DFT results

DFT (LDA) predicts that K12Ti2SiS12 [#114] has an atomic volume of 27 Å^3/atom. DFT-r2SCAN gives the holmium nickel phosphide HoNiP2 [#119] an atomic volume of 16 Å^3/atom. r2SCAN+rVV10 gives the lutetium zinc silicide LuZnSi [#187] an atomic volume of 18 Å^3/atom. r2SCAN+rVV10 predicts that NbO2I [#99] has an atomic volume of 22 Å^3/atom. DFT-r2SCAN predicts that the Na-Y-Hg compound NaYHg2 [#225] has an atomic volume of 24 Å^3/atom. DFT-r2SCAN predicts that the thallium iron oxide TlFeO2 [#122] has an atomic volume of 16 Å^3/atom. DFT-r2SCAN predicts that Ba3Bi2ThO9 [Cc] (no spin) has an atomic volume of 17 Å^3/atom. r2SCAN+rVV10 predicts that SrHI [Pnma] has an atomic volume of 27 Å^3/atom. Experimentally, SrHI (P4/nmm) has a volume of 26.91 Å³/atom (diffraction). DFT-r2SCAN gives HfGeTe [#129] an atomic volume of 24 Å^3/atom. Experiment gives it a volume of 21.22 Å³/atom (diffraction). rev-vdW-DF2 gives the lithium scandium bromide LiScBr4 [#13] an atomic volume of 26 Å^3/atom. DFT-r2SCAN predicts that ScWC2 [R-3m] has an atomic volume of 11 Å^3/atom. r2SCAN+rVV10 gives BiTaBr2F6 [#5] an atomic volume of 19 Å^3/atom. DFT-r2SCAN predicts that tetragonal RbCdF3 has an atomic volume of 17 Å^3/atom. r2SCAN+rVV10 gives Cs3HgH4Cl [I4/mcm] an atomic volume of 28 Å^3/atom. r2SCAN+rVV10 predicts that Cd2GeTe4 [#121] has an atomic volume of 34 Å^3/atom. r2SCAN+U predicts that the lanthanum iron oxide LaFe3O6 [#12] has an atomic volume of 13 Å^3/atom. DFT-r2SCAN predicts that the cesium mercury arsenide CsHgAs [#63] has an atomic volume of 40 Å^3/atom. DFT-r2SCAN predicts that Ca3SbAs [#148] has an atomic volume of 34 Å^3/atom. r2SCAN+rVV10 predicts that the potassium thallium telluride KTlTe3 [#15] has an atomic volume of 35 Å^3/atom. rev-vdW-DF2 gives Na3HS [R-3c] an atomic volume of 18 Å^3/atom. DFT-r2SCAN predicts that CsBaF3 [R-3] has an atomic volume of 26 Å^3/atom. r2SCAN+U predicts that the calcium nickel fluoride CaNiF6 [#148] has an atomic volume of 11 Å^3/atom. r2SCAN+rVV10 gives the rubidium barium arsenide RbBaAs [#189] an atomic volume of 38 Å^3/atom. r2SCAN+rVV10 gives the strontium lead tin selenide Sr6PbSn2Se9 [#8] an atomic volume of 30 Å^3/atom. DFT-r2SCAN gives the Pa-Hf-Co-Sn compound Pa3HfCo4Sn4 [#215] an atomic volume of 21 Å^3/atom. r2SCAN+D3 predicts that the bismuth tantalum oxide BiTaO4 [#15] has an atomic volume of 14 Å^3/atom. In experiments on BiTaO4 (Pnna), the volume is 13.72 Å³/atom (diffraction). DFT-PBEsol gives Li2RhBi [F-43m] an atomic volume of 16 Å^3/atom. r2SCAN+rVV10 predicts that the cadmium selenide CdSe [#225] has an atomic volume of 23 Å^3/atom. Experiment gives CdSe (P63mc) a volume of 28.05 Å³/atom (diffraction). DFT-PBEsol gives the Ca-Mg-Tl compound CaMgTl2 [#225] an atomic volume of 25 Å^3/atom. r2SCAN+U gives delafossite AgCoO2 [#166] an atomic volume of 11 Å^3/atom. DFT-r2SCAN gives ThBC2P [C2] an atomic volume of 16 Å^3/atom. DFT-r2SCAN predicts that PbLuCuSe2S [#63] has an atomic volume of 22 Å^3/atom.